{"compound": "tetragonal ordered Ge0.5Sn0.5Te", "space_group": "P4/mmm, no. 123", "system": "[001], [110] shear strain component = +4.5%", "method": "r2SCAN meta-GGA", "mean distance to the closest neighbouring atom [Å]": 3.091, "smallest first-neighbour distance of tellurium [Å]": 3.091, "maximum distance from Te to its first-shell neighbors [Å]": 3.092}
{"compound": "rhombohedral CdZn6Se7", "space_group": "R3m, no. 160", "system": "(0001) biaxial strain, ε = +0.75%", "method": "r2SCAN meta-GGA", "electron band mass [m0]": 0.12}
{"compound": "hexagonal La2PdNiSb2", "space_group": "P-6m2, no. 187", "method": "HSE06 hybrid DFT", "E_form [eV atom⁻¹]": -1.21}
{"compound": "monoclinic Fe4Pt3Ni2", "space_group": "C2/m, no. 12", "method": "DFT (PBEsol)", "E_form [eV atom⁻¹]": -0.14}
{"compound": "rhombohedral ordered Cd0.25Hg0.75S0.75Te0.25", "space_group": "R3m, no. 160", "method": "DFT-LDA", "lowest zone-centre optic mode frequency (negative when imaginary) [1/cm]": 13.90}
{"compound": "monoclinic Tl2GeBr3Cl2I", "space_group": "Cm, no. 8", "method": "HSE06 hybrid DFT", "theoretical energy band gap [eV]": 1.46}
{"compound": "monoclinic NbZrW2C4", "space_group": "P2/m, no. 10", "system": "with the lattice vectors of HfZrW2C4", "method": "DFT (PBEsol)", "bulk modulus B0 [GPa]": 302}
{"compound": "tetragonal Ca3RuFe2O9", "space_group": "P4/mmm, no. 123", "method": "PBEsol+SOC", "density of states within about 0.4 eV of the Fermi energy [states/eV per atom]": 0.397, "maximum spin magnetic moment on a single atom [Bohr magnetons]": 2.771, "maximum absolute local orbital moment [Bohr magnetons]": 0.026}
{"compound": "LaFeO3", "space_group": "Imma", "method": "r2SCAN meta-GGA", "atomic volume [Å3/atom]": 12.2, "experiment": "LaFeO3 (Pnma): volume 12.10 Å³/atom (50 K, diffraction)"}
{"compound": "cubic La3Cu3Sb4", "space_group": "I-43d, no. 220", "system": "(110) biaxial strain, ε∥ = +1.5%, ε⊥ = 0", "method": "DFT (PBEsol)", "threshold energy for strong absorption (10 per micrometer) [eV]": 1.096, "reflectance at 589 nm [%]": 54.46, "refractive index at a wavelength of 589 nm": 4.403, "extinction coefficient k at 589 nm": 3.079, "refractive index at a wavelength of 193 nm": 1.153, "extinction coefficient k at 193 nm": 2.216}
{"compound": "orthorhombic ordered SnZnTe0.75Se1.25", "space_group": "Cmm2, no. 35", "system": "Cmm2 ordering, 25% unlike pairs", "method": "vdW-DF", "remark": "doubtful: it includes the strain energy of another functional's geometry", "relative energy vs. the Cmm2 ordering with 58% heteroatomic pairs [meV atom⁻¹]": 3.116}
{"compound": "NiAs-type chromium monosulfide", "system": "with the lattice vectors of TiS", "method": "HSE06 hybrid DFT", "density of states within about 0.2 eV of the Fermi energy [states/eV per atom]": 0.401, "spin polarization near EF [%]": 41.25, "maximum spin magnetic moment on a single atom [Bohr magnetons]": 3.630, "experiment": "unstrained CrS (C2/c): ordered moment 3.4 μB (for Cr, 77 K)"}
{"compound": "tetragonal Sr4Sn3O10", "space_group": "I4/mmm, no. 139", "system": "(100) biaxial strain, ε∥ = +2.4%, ε⊥ = 0", "method": "rigid-ion Morse (force field)", "strain energy Es [meV atom⁻¹]": 14.86, "mean in-plane normal stress in the tension-positive convention [GPa]": 6.552}
{"compound": "orthorhombic ZrRhPdAg", "space_group": "Pmmm, no. 47", "method": "DFT (PBEsol)", "bulk modulus B0 [GPa]": 187}
{"compound": "CH4N2O", "space_group": "P21212", "system": "at 1 GPa", "method": "HSE06+D3(BJ)", "lowest zone-centre optic mode frequency (negative when imaginary) [1/cm]": 105.5}
{"compound": "monoclinic CoZn2Se2O9", "space_group": "P21/m, no. 11", "method": "PBE+U", "maximum spin magnetic moment on a single atom [Bohr magnetons]": 2.710}
{"compound": "ZnRhF6", "space_group": "P-3", "method": "DFT (PBEsol)", "net magnetic moment μ [Bohr magnetons per atom]": 0.12}
{"compound": "NpAl3", "space_group": "Pm-3m", "system": "+4.5% uniaxial strain along [110], other dimensions held", "method": "r2SCAN meta-GGA", "remark": "not the ground state", "density of states within about 0.2 eV of the Fermi energy [states/eV per atom]": 0.522, "average Fermi velocity [10⁵ m/s]": 4.997, "spin polarization near EF [%]": 12.29, "maximum spin magnetic moment on a single atom [Bohr magnetons]": 3.673, "strain energy Es [meV atom⁻¹]": -28.42, "uniaxial stress (tension positive) [GPa]": 4.508, "experiment": "unstrained NpAl3 (AuCu3 type, Pm-3m): ordered moment 1.2 μB (for Np, neutron diffraction or Mössbauer)"}
{"compound": "BaMoH6", "space_group": "R-3m", "method": "PBEsol+SOC", "density of states within about 0.2 eV of the Fermi energy [states/eV per atom]": 0.190, "maximum spin magnetic moment on a single atom [Bohr magnetons]": 1.978, "maximum absolute local orbital moment [Bohr magnetons]": 0.009}
{"compound": "hexagonal LaGa2", "space_group": "P6/mmm, no. 191", "system": "[1-100] axis strained by +2%, remaining dimensions unchanged", "method": "DFT (PBEsol)", "remark": "without LO-TO splitting", "highest-frequency Γ mode without LO–TO splitting [1/cm]": 239}
{"compound": "LiNbIrTl", "space_group": "F-43m", "system": "on the lattice of LiNbIrAl", "method": "LDA (VWN)", "theoretical smallest valence-to-conduction band gap at the same k-point [eV]": 1.126}
{"compound": "H-type lanthanum disilicate", "space_group": "P-1, no. 2", "system": "+0.75% strain applied along the [010] axis", "method": "DFT (PBEsol)", "atomic volume [Å3/atom]": 13.1, "experiment": "unstrained La2Si2O7 (P-1): volume 13.17 Å³/atom (diffraction)"}
{"compound": "CsHgN3O6", "space_group": "R3", "method": "BEEF-vdW", "remark": "doubtful", "direction-averaged hole mass mh (harmonic mean) [m0]": 1.636}
{"compound": "rhombohedral ordered Rb0.8Cs0.2H", "space_group": "R-3m, no. 166", "method": "HSE06 hybrid DFT", "theoretical energy band gap [eV]": 3.68}